Computed values

We ran r²SCAN+rVV10 on cubic CaGdHg₂ (#225) and found that its net spin moment is 0.00 Bohr magnetons per atom.
When orthorhombic Li₅TlCl₈ (#65) is calculated with G0W0 with spin-orbit coupling, the calculated Eg is 4.83 eV.
We ran HSE06 on monoclinic Rb₂SiS₃ (#12) and found that its calculated smallest direct gap is 3.99 eV.
When orthorhombic SiI₂Br (#62) is calculated with r²SCAN+rVV10, the density ρ is 3.85 g cm⁻³, the energy relative to competing phases is 7 meV per atom and the atomization energy per atom is 2.82 eV atom⁻¹.
We ran r²SCAN+U on triclinic Co₂As₂O₅ (#2) and found that its E_form is -1.35 eV atom⁻¹.
When orthorhombic LiSc₂O₃ (#65) is calculated with derived from r²SCAN and from the RPA on formation and cohesion (on r²SCAN's orbitals), the RPA–DFT formation energy discrepancy is 0.02 eV atom⁻¹.
We ran r²SCAN+rVV10 on cubic ordered In₀.₇₅Al₀.₂₅Bi (#215) and found that its bulk modulus B0 is 23 GPa.
When AgTiF6 (P-1) (transition: Néel) is calculated with HSE06 fit to orders, the Néel temperature in the mean-field approximation from a fit to HSE06 energies of magnetic configurations is 9 K, the Weiss temperature θ from exchange constants fitted to HSE06 spin-configuration energies is -9 K, the magnon band width W_mag (HSE06 fit to spin configurations) is 5 meV and the magnon velocity from HSE06 energy mapping is 3.7 km/s.
When monoclinic C₄N₄S₃(111̄) surface (#11) is calculated with r²SCAN+rVV10, the surface energy σ is 0.15 J/m².
We ran diffusion Monte Carlo on cohesion (with LDA's fixed nodes) on rhombohedral aluminium carbide (#166) and found that its atomisation energy per atom calculated with diffusion QMC is 5.54 eV atom⁻¹.
When monoclinic Cd₂V₂O₇ (cadmium pyrovanadate) (#12) is calculated with HSE06, the calculated smallest direct gap is 4.20 eV.
We ran r²SCAN on monoclinic ordered Mg₀.₂₅Zn₀.₇₅O (#8) and found that its calculated Eg is 1.81 eV. As measured, Mg0.25Zn0.75O (alloy, P63mc) has a band gap of 3.83 eV (film, optical absorption).